Re3Ge (I4/mmm)
functional: PBEsol
calculated band gap: 0.00 eV

monoclinic Nb10Mo (C2/m), under 4 GPa pressure
functional: PBEsol
calculated band gap: 0.00 eV

monoclinic Cs6RbKAu4P4 (Cm)
functional: DD-r2SCANH
calculated band gap: 1.62 eV

orthorhombic Ba2BiTaO6 (Pmm2), uniaxial [010] strain of -3%, laterally clamped
functional: HSE06@PBE
calculated band gap: 2.95 eV
measured: Ba2BiTaO6 (R-3): band gap 3.2 eV (film, 40 nm, optical absorption)

orthorhombic Nb2WMo4 (Fmm2), under 2 GPa pressure
functional: MS-PBEl
calculated band gap: 0.00 eV

trigonal SrMgAg2In2 (P-3m1)
functional: HSE12s
calculated band gap: 0.00 eV

FeCoNi6 (Cmcm), +1% biaxial strain in the (010) plane
functional: HSE06
calculated band gap: 0.00 eV

monoclinic Zr4AsSe5 (C2/m)
functional: r²SCAN
calculated band gap: 0.00 eV

LaPt12B6 (R-3m), on the lattice of LaCo12B6
functional: r²SCAN
calculated band gap: 0.00 eV

MgZn3S3Te (P3m1)
functional: PBEsol0
calculated band gap: 1.92 eV

tetragonal Ca3Y (P4/nmm)
functional: HSE06
calculated band gap: 0.00 eV

tetragonal tricalcium silicate (I4/mcm)
functional: HSE06
calculated band gap: 5.73 eV